Calculated properties

compound & symmetry & theory & remark & result & measured \\
\hline
Ba2SnS3F2 & Pnma & r2SCAN & - & average volume per atom 24.0 Å³ per atom & volume 23.65 Å³/atom (diffraction) \\
Si$_{2}$Zr & Pnma & r2SCAN & without LO-TO splitting & top zone-centre optical mode 380 cm-1 & - \\